How well do first-principles methods describe hcp Co (P63/mmc)?

Volume: calculated: PBE 10.85 Å³/atom; r2SCAN 10.62 Å³/atom; PBEsol 10.33 Å³/atom; optB88-vdW 10.71 Å³/atom; PBE0 12.68 Å³/atom; revTPSS 10.37 Å³/atom; vdW-DF-cx 10.45 Å³/atom; LDA 10.01 Å³/atom; revPBE 11.09 Å³/atom; SevenNet-0 (machine-learned potential) 10.78 Å³/atom; PBE+D3 10.54 Å³/atom; HSE06 12.08 Å³/atom; revPBE+D3 10.45 Å³/atom; B3LYP 11.08 Å³/atom | expt.: 11.08 Å³/atom (diffraction)
Density: calculated: PBE 9.038 g/cm³; PBEsol 9.472 g/cm³; LDA 9.787 g/cm³; r2SCAN 9.21 g/cm³ | expt.: 8.9 g/cm³ (hexagonal, 298 K); 8.8 g/cm³ (hcp, 298 K); 8.71 g/cm³ (hcp, 298 K); 8.92 g/cm³ (hexagonal)
C13: calculated: PBE+D3 122 GPa; PET-OMat-S (machine-learned potential) 65.57 GPa; rVV10 116 GPa; PBEsol 131 GPa; OFR2 134 GPa; BEEF-vdW 104 GPa; PBE 114 GPa; optB88-vdW 123 GPa; BLYP 108 GPa; vdW-DF-cx 128 GPa; EAM (force field) 124 GPa; r2SCAN 122.1 GPa; LDA 152 GPa; MEAM (force field) 122.8 GPa | expt.: 103 GPa (hexagonal, single crystal, 298 K, adiabatic); 102 GPa (single crystal, ultrasound); 102.7 GPa (hexagonal, single crystal, adiabatic); 101.9 GPa (hcp, single crystal, 73 K)
C66: calculated: OFR2 96.9 GPa; BLYP 79.2 GPa; revPBE 88.8 GPa; rVV10 95 GPa; vdW-DF3-opt2 105 GPa; PBEsol 112 GPa; RPBE 86.3 GPa; vdW-DF-cx 109 GPa; vdW-DF2 73.5 GPa; r2SCAN0 95.6 GPa; BEEF-vdW 87.2 GPa; PBE 95.5 GPa; LDA 126 GPa; PBE+D3 106 GPa | expt.: 70.6 GPa (hexagonal, single crystal, 298 K)
Cohesive energy: calculated: r2SCAN 4.7 eV/atom; PBE 5.02 eV/atom; r2SCAN+rVV10 4.97 eV/atom | expt.: 105 kcal/mol, or 4.55 eV per atom (298 K)
Transverse speed of sound: calculated: SevenNet-0 (machine-learned potential) 2.682 km/s; BLYP 3.16 km/s; vdW-DF2 3.12 km/s; PBE 3.41 km/s; PBEsol 3.573 km/s; rev-vdW-DF2 3.5 km/s; LDA 3.67 km/s; revPBE 3.33 km/s; CHGNet 0.3.0 (machine-learned potential) 1.936 km/s; PET-OMat-S (machine-learned potential) 3.205 km/s; revPBE+D3 3.6 km/s; r2SCAN 2.937 km/s; MEAM (force field) 3.087 km/s; EAM (force field) 2.754 km/s | expt.: 3000 m/s, or 3 km/s
Plasma energy: calculated: PBEsol 6.346 eV; PBE 6.283 eV; r2SCAN 7.16 eV | expt.: 3.97 eV (Drude fit by eye to infrared optical constants)
C11: calculated: PBE 360.7 GPa; PBE+D3 397 GPa; r2SCAN 328.2 GPa; PBEsol 413 GPa; vdW-DF3-opt2 392 GPa; AM05 416.3 GPa; SevenNet-0 (machine-learned potential) 162 GPa; BEEF-vdW 334 GPa; RPBE 329 GPa; MEAM (force field) 323 GPa; LDA 459.4 GPa; PET-OMat-S (machine-learned potential) 285.4 GPa; EAM (force field) 264.9 GPa; rev-vdW-DF2 387 GPa | expt.: 295 GPa (hexagonal, single crystal, 298 K); 307 GPa (hcp, 298 K); 307.1 GPa (hcp, single crystal, 298 K, adiabatic)
Longitudinal speed of sound: calculated: rVV10 6.32 km/s; revPBE+D3 6.52 km/s; MACE-MPA-0 (machine-learned potential) 6.006 km/s; MEAM (force field) 5.895 km/s; r2SCAN 5.943 km/s; PBE 6.27 km/s; LDA 6.771 km/s; rev-vdW-DF2 6.41 km/s; PBEsol 6.548 km/s; RPBE 6.07 km/s; optB86b-vdW 6.45 km/s; revPBE 6.12 km/s; optB88-vdW 6.3 km/s; PBE+D3 6.48 km/s | expt.: 5798 m/s, or 5.798 km/s (hcp, polycrystal); 5.73 km/s (polycrystal); 5.88 km/s (293 K); 5.732 km/s
Young's modulus: calculated: revPBE+D3 311 GPa; PBE 270 GPa; OFR2 291 GPa; PET-OMat-S (machine-learned potential) 231.8 GPa; vdW-DF2 212 GPa; CHGNet 0.3.0 (machine-learned potential) 90.91 GPa; optB86b-vdW 294 GPa; LDA 340.6 GPa; rVV10 269 GPa; optB88-vdW 272 GPa; r2SCAN 212.7 GPa; AM05 316.4 GPa; MACE-MPA-0 (machine-learned potential) 241.3 GPa; PBEsol 311.4 GPa | expt.: 206.84 GPa (tension); 207 GPa (hcp); 211 GPa (modulus in tension)